Computed values

Ti6Al2N [P-3m1], Ga substituting for Al, 1 in 6
functional: PBEsol
electronic density of states near the Fermi level (within about 0.4 eV): 0.991 states/eV per atom

Sc3Pt2Sn3 [P31m]
functional: HSE06
electronic density of states near the Fermi level (within about 0.4 eV): 0.354 states/eV per atom

Ti4SiN2 [Cmcm, no. 63], neutral native N interstitial, periodic cell with 42 atoms
functional: PBEsol
electronic density of states near the Fermi level (within about 0.4 eV): 0.489 states/eV per atom

Ti4Ni3 [R-3], Hf substituting for Ti (site 1 of 3), 1 in 16
functional: r2SCAN+rVV10
electronic density of states near the Fermi level (within about 0.4 eV): 1.181 states/eV per atom

Pd2AuBi4 [R-3m], neutral Pd-on-Au antisite, 28-atom cell
functional: r²SCAN
electronic density of states near the Fermi level (within about 0.4 eV): 0.437 states/eV per atom

zircon-type NdCrO4
functional: HSE06
electronic density of states near the Fermi level (within about 0.4 eV): 0.446 states/eV per atom
DOS spin polarization near E_F: 100 %
largest atomic spin magnetic moment: 2.869 μ_B
experimental value: ordered moment = 0.66 μB (for Cr, 2 K, powder neutron diffraction)

Bi2O2Te [I4/mmm, no. 139], substitutional Pd on the Bi site, 1-in-10 replacement
functional: PBEsol
electronic density of states near the Fermi level (within about 0.4 eV): 0.248 states/eV per atom

ScZr2Al [P4/mmm, no. 123], substitutional Hf on the Zr site, Hf doping level: 12.5%
functional: r²SCAN
electronic density of states near the Fermi level (within about 0.4 eV): 0.950 states/eV per atom

Sr3Ca5 [R-3m, no. 166]
functional: r²SCAN
electronic density of states near the Fermi level (within about 0.4 eV): 1.098 states/eV per atom

Ag9ZnIn2 [P4/mmm, no. 123], substitutional Au on the In site, 1-in-4 replacement
functional: HISS
electronic density of states near the Fermi level (within about 0.4 eV): 0.234 states/eV per atom

TiTaNi2Si2 [Amm2, no. 38]
functional: optB86b-vdW
electronic density of states near the Fermi level (within about 0.4 eV): 0.651 states/eV per atom

PtTa2Se6, substitutional Mo on the Ta site in a sheet, 1-in-6 replacement
functional: PBEsol
electronic density of states near the Fermi level (within about 0.4 eV): 0.214 states/eV per atom

A15 Ta3Au, substitutional Co on the Ta site, 1-in-24 replacement
functional: HSE06
electronic density of states near the Fermi level (within about 0.4 eV): 0.789 states/eV per atom

Fe3CuSb12 [R-3, no. 148]
functional: PBEsol
electronic density of states near the Fermi level (within about 0.4 eV): 0.655 states/eV per atom
DOS spin polarization near E_F: -21.85 %
largest atomic spin magnetic moment: 0.305 μ_B

TiMoAuAl [Pmmm], Hf substituting for Ti, 1 in 8
functional: LDA
electronic density of states near the Fermi level (within about 0.4 eV): 0.657 states/eV per atom

Au7Cu2 [P-31m], Pt substituting for Au (next to 6 Au and 6 Cu), 1 in 21
functional: r2SCAN+SOC
remark: doubtful
electronic density of states near the Fermi level (within about 0.4 eV): 0.259 states/eV per atom

Y4Ni2InSn4 [P-1, no. 2], neutral Y vacancy (16-fold site), periodic cell with 33 atoms
functional: vdW-DF-cx
electronic density of states near the Fermi level (within about 0.4 eV): 0.563 states/eV per atom

RuCo2Ni2Al5 [Amm2, no. 38]
functional: SOGGA
electronic density of states near the Fermi level (within about 0.4 eV): 0.480 states/eV per atom
DOS spin polarization near E_F: 1.33 %
largest atomic spin magnetic moment: 0.243 μ_B

Zr4ZnGa [I422, no. 97]
functional: r²SCAN
electronic density of states near the Fermi level (within about 0.4 eV): 0.918 states/eV per atom

VPdS2 [P-6m2, no. 187], neutral vanadium vacancy, periodic cell with 36 atoms
functional: OFR2
electronic density of states near the Fermi level (within about 0.4 eV): 0.576 states/eV per atom

Ti2TaAl9 [P-1], Zn substituting for Al (site 3 of 4), 1 in 18
functional: r²SCAN
electronic density of states near the Fermi level (within about 0.4 eV): 0.367 states/eV per atom

ZrRhNiIn [F-43m, no. 216], substitutional Ag on the In site, 1-in-8 replacement
functional: HSE06
electronic density of states near the Fermi level (within about 0.4 eV): 0.586 states/eV per atom

C15 NbCo2 [Fd-3m], Ag substituting for Co, 1 in 16
functional: LDA
electronic density of states near the Fermi level (within about 0.4 eV): 1.517 states/eV per atom

D03 Fe3Si, substitutional Mo on the Fe site (next to 4 Fe and 4 Si), Mo doping level: 8.33%
functional: r²SCAN
electronic density of states near the Fermi level (within about 0.4 eV): 0.736 states/eV per atom
DOS spin polarization near E_F: -20.80 %
total spin magnetic moment of the cell: 23.13 μ_B
largest atomic spin magnetic moment: 2.502 μ_B

Cs2TaBr6 [Fm-3m, no. 225], neutral Cs vacancy, periodic cell with 36 atoms
functional: r²SCAN
electronic density of states near the Fermi level (within about 0.4 eV): 0.808 states/eV per atom

CaTiSb2 [R3m, no. 160], substitutional Ag on the Ca site, 1-in-7 replacement
functional: HSE06
electronic density of states near the Fermi level (within about 0.4 eV): 0.271 states/eV per atom

Zr4GaSb [P4/mcc, no. 124], substitutional Hg on the Ga site, 1-in-4 replacement
functional: HSE06
electronic density of states near the Fermi level (within about 0.4 eV): 0.544 states/eV per atom

La2PdZnAs2O2 [P-4m2, no. 115]
functional: r²SCAN
electronic density of states near the Fermi level (within about 0.4 eV): 0.378 states/eV per atom

Ta2NbGa2 [P4/mbm, no. 127], substitutional W on the Ta site, 1-in-12 replacement
functional: r²SCAN
electronic density of states near the Fermi level (within about 0.4 eV): 0.332 states/eV per atom

Re4Al11 [P-1, no. 2]
functional: r2SCAN+D3(BJ)+SOC
electronic density of states near the Fermi level (within about 0.4 eV): 0.207 states/eV per atom

Mg4In4Sn [I4/mmm], neutral Sn interstitial, 27-atom cell
functional: HSE06
electronic density of states near the Fermi level (within about 0.4 eV): 0.342 states/eV per atom

RhCu2Zn5 [C2/m], neutral Zn vacancy (next to 4 Rh and 8 Zn), 32-atom cell
functional: r2SCAN+D3(BJ)+SOC
electronic density of states near the Fermi level (within about 0.4 eV): 0.273 states/eV per atom